With GGA-PBEsol, we obtain for Lu3NiAl3Ge2 (P-62m) an electronic DOS in a window of about ±0.2 eV centered on the Fermi energy of 0.449 states/eV per atom.
Calculations on Ni<sub>2</sub>Mo<sub>3</sub>Nb<sub>4</sub> (P-3m1) (-1.5% uniaxial strain parallel to [1-100]) with HSE06 hybrid DFT yield an electronic DOS in a window of about ±0.2 eV centered on the Fermi energy of 0.638 states/eV per atom, a strain energy per atom of 2.137 meV atom⁻¹ and a uniaxial stress (tension positive) of -2.993 GPa.
Calculations on VZrS<sub>2</sub>Se<sub>2</sub> (P-6m2) with rVV10 yield an electronic DOS in a window of about ±0.2 eV centered on the Fermi energy of 0.323 states/eV per atom, a spin polarisation of the electronic states near the Fermi level of 8.79 %, a G<sub>Hill</sub> of 14.94 GPa, a modulus of elasticity (Hill average) of 40.08 GPa, a c<sub>11</sub> of 111.6 GPa and a c<sub>12</sub> of 41.72 GPa.
With MN12-SX, we obtain for NbHf<sub>2</sub>Se<sub>2</sub>Te<sub>4</sub> (P3m1) (+4.5% equibiaxial strain in (0001), other strain components zero) an electronic DOS in a window of about ±0.2 eV centered on the Fermi energy of 0.200 states/eV per atom.
Calculations on FeIr7 (Fm-3m) with WC (remark: not the ground state) yield an electronic DOS in a window of about ±0.2 eV centered on the Fermi energy of 1.091 states/eV per atom, a spin polarisation of the electronic states near the Fermi level of 25.60 % and a highest spin magnetic moment among all atomic sites of 2.681 μ_B.
With DFT-LDA, we obtain for AlB2-type chromium diboride an electronic DOS in a window of about ±0.2 eV centered on the Fermi energy of 0.851 states/eV per atom, an average band velocity magnitude at E<sub>F</sub> of 2.642 10⁵ m/s, a spin polarisation of the electronic states near the Fermi level of 48.23 % and a highest spin magnetic moment among all atomic sites of 0.692 μ_B. As measured, it has an ordered moment of 0.5 μB (hexagonal C32 (AlB2-type), single crystal, for Cr, neutron scattering).
With r2SCAN meta-GGA, we obtain for FeRu4In5 (P4/mmm) an electronic DOS in a window of about ±0.2 eV centered on the Fermi energy of 0.833 states/eV per atom, a spin polarisation of the electronic states near the Fermi level of -12.70 % and a highest spin magnetic moment among all atomic sites of 2.684 μ_B.
With GGA-PBEsol, we obtain for LaNi (Cmcm) (+1% biaxial strain in the (001) plane) an electronic DOS in a window of about ±0.2 eV centered on the Fermi energy of 0.850 states/eV per atom, an average band velocity magnitude at E<sub>F</sub> of 3.898 10⁵ m/s, a strain energy per atom of 0.740 meV atom⁻¹ and a mean in-plane stress (negative in compression) of 0.530 GPa.
With AM05, we obtain for NiPdCo<sub>2</sub>Ru<sub>4</sub> (Amm2) an electronic DOS in a window of about ±0.2 eV centered on the Fermi energy of 1.336 states/eV per atom, a spin polarisation of the electronic states near the Fermi level of -4.54 % and a highest spin magnetic moment among all atomic sites of 1.263 μ_B.
With SCAN, we obtain for Ti<sub>2</sub>Ta (Fd-3m) an electronic DOS in a window of about ±0.2 eV centered on the Fermi energy of 1.518 states/eV per atom, a spin polarisation of the electronic states near the Fermi level of 0.33 % and a highest spin magnetic moment among all atomic sites of 0.713 μ_B.
Calculations on PdPt5B2 (Immm) with HISS yield an electronic DOS in a window of about ±0.2 eV centered on the Fermi energy of 0.336 states/eV per atom.
With GGA-PBEsol, we obtain for Pb<sub>2</sub>Y (Cmcm) an electronic DOS in a window of about ±0.2 eV centered on the Fermi energy of 0.520 states/eV per atom.
Calculations on TiMnCrO6 (P312) (+3.6% shear strain between [0001] and [1-100]) with GGA-PBEsol (remark: not the ground state) yield an electronic DOS in a window of about ±0.2 eV centered on the Fermi energy of 0.422 states/eV per atom, a spin polarisation of the electronic states near the Fermi level of 99.88 %, a highest spin magnetic moment among all atomic sites of 2.633 μ_B, a strain energy per atom of 5.631 meV atom⁻¹ and a σ<sub>shear</sub> of 5.239 GPa.
With BEEF-vdW, we obtain for Al<sub>4</sub>RuNi<sub>2</sub> (R3m) an electronic DOS in a window of about ±0.2 eV centered on the Fermi energy of 0.720 states/eV per atom.
With DFT-LDA, we obtain for UGeS (I4/mmm) an electronic DOS in a window of about ±0.2 eV centered on the Fermi energy of 1.567 states/eV per atom, a spin polarisation of the electronic states near the Fermi level of 52.90 % and a highest spin magnetic moment among all atomic sites of 1.331 μ_B. As measured, UGeS (ZrSiS type, P4/nmm) has an ordered moment of 1.3 μB (for U).
Calculations on ordered CoGa<sub>0.8</sub>Al<sub>0.2</sub> (P4/mmm) (uniaxially strained by +1.5% along [110], zero transverse strain) with HSE06 hybrid DFT (remark: doubtful: the average over energy may be far from the value at the Fermi level itself, and can even change the other way) yield an electronic DOS in a window of about ±0.2 eV centered on the Fermi energy of 0.275 states/eV per atom.
With PBEsol+D3(BJ), we obtain for Hg<sub>2</sub>PbTe<sub>3</sub> (P-3m1) an electronic DOS in a window of about ±0.2 eV centered on the Fermi energy of 0.338 states/eV per atom.
Calculations on Ag<sub>8</sub>Ta (I4/mmm) with DFT-LDA yield an electronic DOS in a window of about ±0.2 eV centered on the Fermi energy of 0.618 states/eV per atom.
Calculations on 1T-palladium diselenide with GGA-PBEsol yield an electronic DOS in a window of about ±0.2 eV centered on the Fermi energy of 0.410 states/eV per atom and an average band velocity magnitude at E<sub>F</sub> of 5.704 10⁵ m/s.
Calculations on CaLaPd2As2 (P-3m1) with PBEsol+SOC yield an electronic DOS in a window of about ±0.2 eV centered on the Fermi energy of 0.332 states/eV per atom.
With DFT-LDA, we obtain for Al<sub>2</sub>CuNi<sub>3</sub>Hf<sub>2</sub> (P3m1) (at p = 3 GPa) an electronic DOS in a window of about ±0.2 eV centered on the Fermi energy of 0.446 states/eV per atom.
Calculations on Pd<sub>5</sub>Co<sub>3</sub> (P4/mmm) (under biaxial strain of -3% in the (001) plane) with TM yield an electronic DOS in a window of about ±0.2 eV centered on the Fermi energy of 0.793 states/eV per atom, a spin polarisation of the electronic states near the Fermi level of -57.14 % and a highest spin magnetic moment among all atomic sites of 2.016 μ_B.
Calculations on Cu<sub>2</sub>InRh (Pmm2) (lattice fixed to that of RhAgCu<sub>2</sub>) with GGA-PBEsol yield an electronic DOS in a window of about ±0.2 eV centered on the Fermi energy of 0.484 states/eV per atom, a G<sub>Hill</sub> of 66.98 GPa, a modulus of elasticity (Hill average) of 181.7 GPa, a VRH Poisson's ratio of 0.356, an aggregate compressional wave velocity V<sub>P</sub> of 5.282 km s⁻¹ and a v<sub>t</sub> (polycrystal) of 2.497 km s⁻¹.
With LAK, we obtain for Sn<sub>5</sub>AuCo<sub>4</sub> (P4/mmm) (lattice fixed to that of Co<sub>4</sub>AuGa<sub>5</sub>) an electronic DOS in a window of about ±0.2 eV centered on the Fermi energy of 0.345 states/eV per atom, a spin polarisation of the electronic states near the Fermi level of -32.86 % and a highest spin magnetic moment among all atomic sites of 0.894 μ_B.